Formula, Symmetry, System, Theory, Remark, Result, experiment
AlAsInP, No. 25, +4.5% [100]/[001] shear strain, PBE0, -, theoretical band-gap energy 2.34 eV, -
CoCl2, P-3m1, -, vdW-DF-cx, -, magnetization M 1.00 μB per atom, -
copper chloride (CuCl), -, freestanding sheet, HSE, -, theoretical band-gap energy 3.28 eV, -
Lu4IrCuZn2 intermetallic, No. 166, -, r²SCAN, -, unit-cell edge length a 4.807 Å; c lattice constant 23.55 Å; crystal density 11.48 g/cm3; average nearest-neighbor distance ⟨dNN⟩ 2.919 Å, -
spinel Co3O4, -, -, HSE, "doubtful: the step to a band edge, which was taken from another method's bands, may not hold here", theoretical band-gap energy 3.05 eV, -
hcp Ir, No. 194, "-3% (0001) biaxial strain, out-of-plane dimension fixed", GFN1-xTB (tight binding), -, lowest ω_opt(Γ) (< 0 if imaginary) 74.94 1/cm, -
Si4GeC3, P-43m, +3% biaxial strain in the (001) plane, CHGNet 0.3.0 (machine-learned potential), -, cell volume per atom 12.9 Å3/atom, -
Mg2SiO4, P-3m1, -1% uniaxial strain along [0001], GGA-PBEsol, -, cell volume per atom 10.4 Å3/atom, "unstrained Mg2SiO4 (Pnma): volume = 10.33 Å³/atom (298 K, diffraction)"
MnP-type GeNi, -, -, MACE-MPA-0 (machine-learned potential), -, cell volume per atom 13.7 Å3/atom, volume = 13.40 Å³/atom (diffraction)
Cd2Pb3Se2Te3, No. 8, -, r2SCAN+rVV10, doubtful: it includes the strain energy of another functional's geometry, formation energy per atom -0.41 eV/atom, -
SSeSn2, No. 123, -1.6% axial strain in the [100] direction, r²SCAN, -, lowest ω_opt(Γ) (< 0 if imaginary) -115.7 1/cm, -
MgZn2O3, P-3m1, at 9 GPa, GGA-PBE, -, ΔV/V0 -4.887 %, -
zirconium platinum sulfide (ZrPtS4), -, freestanding sheet, SCAN, -, electron affinity 5.24 eV, -
zirconium tin selenide (ZrSnSe4), -, freestanding sheet, GGA-PBEsol, -, WF 5.88 eV, -
strontium hafnium manganese oxide (Sr2HfMnO6), No. 123, "+2.4% (001) biaxial strain, out-of-plane dimension fixed", GGA-PBEsol, not the ground state, magnetization M 0.30 μB per atom, -
hafnium tin sulfide (Hf3SnS8), No. 164, "+3% (0001) biaxial strain, out-of-plane dimension fixed", SevenNet-l3i5+D3(BJ) (machine-learned potential), -, E_strain 19.70 meV per atom; mean biaxial stress (tension positive) 4.522 GPa, -
bismuth titanium oxide (Bi4Ti3O12), No. 12, -, PET-MAD-S 1.6 (machine-learned potential), -, cell volume per atom 12.9 Å3/atom, Bi4Ti3O12 (Fmmm): volume = 12.97 Å³/atom (diffraction)
RuNiCu2, Cm, -, DFT-LDA, -, theoretical band-gap energy 0.00 eV, -
AlAs4B3, No. 215, -, HSE, -, theoretical Eg^dir 1.558 eV, -
lithium gold antimonide (LiAu2Sb2), No. 139, -, GGA-PBE, -, formation energy per atom -0.08 eV/atom, -
CsCl-type CsI, Pm-3m, -, PET-OMat-S (machine-learned potential), -, cell volume per atom 51.1 Å3/atom, volume = 47.62 Å³/atom (diffraction)
platinum telluride (PtTe), No. 166, -3.6% isotropic strain within the (10-10) plane, DFT-LDA, -, mean density of states in a window of roughly ±0.2 eV centred on EF 0.475 states/eV per atom; average Fermi velocity 8.119 10⁵ m/s, -
BaPbV2Se6, P-6m2, -, LAK, -, magnetization M 0.20 μB per atom, -
hafnium nitride (HfN), No. 194, "uniaxially strained by +1.6% along [0001], zero transverse strain", GGA-PBE, -, lowest ω_opt(Γ) (< 0 if imaginary) 128.8 1/cm, -
MnNi3 intermetallic, No. 123, -, MEAM (force field), -, cell volume per atom 11.3 Å3/atom, MnNi3 (Pm-3m): volume = 11.60 Å³/atom (diffraction)
Pb2SnNbO6, P4/mmm, -, MACE-MPA-0 (machine-learned potential), without LO-TO splitting, highest-frequency Γ mode without LO–TO splitting 590 1/cm, -
lead hydride (PbH2), No. 225, -, PET-OMAD-S (machine-learned potential), -, cell volume per atom 13.9 Å3/atom, -
SiO2, Pna21, +1.6% uniaxial strain along [001], GGA-PBEsol, -, cell volume per atom 15.3 Å3/atom, unstrained SiO2 (P3221): volume = 12.55 Å³/atom (diffraction)
zinc-blende AlN, -, +1.6% isotropic strain within the (001) plane, MEAM (force field), -, E_strain 2.762 meV per atom; mean biaxial stress (tension positive) 2.505 GPa, -
B4 MgS, -, Cmc21 symmetry before relaxation, MACE-MPA-0 (machine-learned potential), -, "Hill shear modulus 19.25 GPa; Young's modulus (Voigt–Reuss–Hill average) 51.69 GPa; energy relative to the rock-salt phase -0.74 meV per atom; Poisson's ratio from the Hill-averaged bulk and shear moduli 0.342; isotropic aggregate VP 6.311 km/s; speed of sound (shear waves, polycrystal) 3.089 km/s", -
lead zirconium titanium oxide (Pb2ZrTiO6), No. 25, -, GGA-PBE, -, theoretical Eg^dir 2.341 eV, -
platinum nickel silicide (PtNi3Si4), No. 6, +2.4% isotropic strain within the (010) plane, MACE-MPA-0 (machine-learned potential), -, E_strain 6.759 meV per atom; mean biaxial stress (tension positive) 3.474 GPa, -